DFT results

We ran DFT (PBEsol) on Bi substituting for Te (site 2 of 6) in CsSiTe3 [Cc] (1 in 24) (remark: doubtful) and found that its energy of substitution is 0.69 eV.
When Ti2Ta2Co [I4/mmm] is calculated with HSE06 hybrid DFT (remark: doubtful: the average over energy may be far from the value at the Fermi level itself, and can even change the other way), the near-Fermi-level density of states (DOS, window half-width ≈ 0.4 eV) is 0.844 states/eV per atom.
We ran r2SCAN meta-GGA on the (010) surface of Mg2Pb2Se3Te [P1] (8.3 Å film) and found that its IP is 5.05 eV.
We ran MEAM (force field) on monoclinic NiCu₆(001) [C2/m, #12] (22.5 Å film) and found that its E_surf is 1.44 J m-2.
We ran r2SCAN+rVV10 on the Ge_Al defect in rhombohedral InAlTe₃ [R3m, #160] (1 in 7) and found that its energy of substitution is 0.65 eV.
We ran DFT-LDA on Au substituting for Pb (site 3 of 5) in Pb5CdSe3Te3 [Pmm2] (1 in 10) (remark: doubtful: it includes the strain energy of another functional's geometry) and found that its energy of substitution is 1.32 eV.
When tetragonal WIrRhAl [I4/mmm, #139] is calculated with r2SCAN meta-GGA, the transverse elastic wave velocity in the polycrystal is 3.357 km/s and the θD from the mean sound velocity is 460.3 K.
We ran DFT (PBEsol) on hexagonal MoPd₅(101̄0) [P6̄2m, #189] (8.3 Å film) and found that its near-Fermi-level density of states (DOS, window half-width ≈ 0.2 eV) is 1.051 states/eV per atom.
We ran DFT (PBEsol) on Nb6WPd [I4/mmm] and found that its elastic stiffness coefficient c33 is 302.8 GPa, its elastic stiffness coefficient c44 is 66.87 GPa, its Poisson's ratio (Hill) is 0.352, its longitudinal acoustic velocity (polycrystalline average) is 5.339 km/s, its transverse elastic wave velocity in the polycrystal is 2.549 km/s and its θD from the mean sound velocity is 332.4 K.
We ran r2SCAN+SOC on the (100) surface of LaPt2Zn2 [I4/mmm] (6.0 Å film) (remark: doubtful) and found that its near-Fermi-level density of states (DOS, window half-width ≈ 0.2 eV) is 0.333 states/eV per atom.
We ran HSE06 hybrid DFT on the V_N (q = 0) defect (next to 1 Sc and 5 Y) in monoclinic Y₃Sc₂GaN₆ [Cm, #8] (36-atom cell, from the pure elements) (remark: doubtful: it includes the strain energy of another functional's geometry) and found that its E_f is 3.93 eV.
When monoclinic La₂AgGa₁₀ [C2/m, #12] is calculated with PBEsol+D3(BJ), the near-Fermi-level density of states (DOS, window half-width ≈ 0.4 eV) is 0.308 states/eV per atom.
When tetragonal ordered Sn₀.₈Ge₀.₂Se [I4, #79] is calculated with MACE-MPA-0 (machine-learned potential), the lowest zone-center optical phonon frequency (negative if imaginary) is 13.89 cm-1.
When tetragonal NiAl₄ [I4/mmm, #139] is calculated with r2SCAN meta-GGA, the ΔHf is -0.26 eV atom⁻¹.
When tetragonal CaRhIrSn₂ [P4/nmm, #129] is calculated with MACE-MPA-0 (machine-learned potential), the volume per atom is 22.0 Å3/atom.
We ran MACE-MPA-0 (machine-learned potential) on orthorhombic MgV₅Ru₆ [Immm, #71] and found that its ΔHf is -0.29 eV atom⁻¹.
When triclinic Li₂Ga₂₂Ge₃ [P1, #1] (far pair) is calculated with r2SCAN meta-GGA, the near-Fermi-level density of states (DOS, window half-width ≈ 0.4 eV) is 0.343 states/eV per atom.
We ran OFR2 on the (001) facet of orthorhombic trinickel phosphide (Ni₃P) [Cmcm, #63] (6.6 Å film) (remark: doubtful: it includes the strain energy of another functional's geometry) and found that its E_surf is 2.11 J m-2.
When trigonal Y₄Cu₃AgSe₈ [P3m1, #156] is calculated with MACE-MPA-0 (machine-learned potential), the elastic stiffness coefficient c44 is 15.80 GPa, the highest zone-center phonon frequency of the computed cell is 217.8 cm-1, the energy relative to the composition-weighted average of YCuSe₂ and YAgSe₂ in their P3m1 forms is 6.748 meV atom⁻¹, the Poisson's ratio (Hill) is 0.328, the longitudinal acoustic velocity (polycrystalline average) is 4.068 km/s and the transverse elastic wave velocity in the polycrystal is 2.058 km/s.
When CdZn3Se4 [Pmm2] is calculated with HSE06 hybrid DFT, the computed largest gap near EF is 2.066 eV and the computed energy gap between occupied and unoccupied states is 2.066 eV. Measurements on CdZn3Se4 (alloy, F-43m) find a band gap of 2.46 eV (film, 15 K, photoluminescence).
We ran DFT (PBEsol) on hexagonal Sc₃RuGa₂Al₃(101̄0) [P6̄2m, #189] (17.2 Å film) and found that its near-Fermi-level density of states (DOS, window half-width ≈ 0.2 eV) is 0.675 states/eV per atom.
We ran r2SCAN meta-GGA on W substituting for Nb in delta′-NbN [P63/mmc] (1 in 18) and found that its lattice parameter along the a axis is 2.962 Å, its c lattice constant is 5.590 Å, its average nearest-neighbor distance at the 6-coordinate dopant site is 2.165 Å and its per-atom volume change ΔV/V0 is -0.334 %.
We ran MACE-MPA-0 (machine-learned potential) on the W_Ir defect in B2 IrAl [Pm3̄m, #221] (1 in 16) and found that its energy of substitution is 2.53 eV.
When tetragonal ordered Mg₀.₂Cd₀.₈Se(100) [I4̄, #82] (9.6 Å film) is calculated with HISS (remark: doubtful: it includes the strain energy of another functional's geometry), the E_surf is 0.71 J m-2.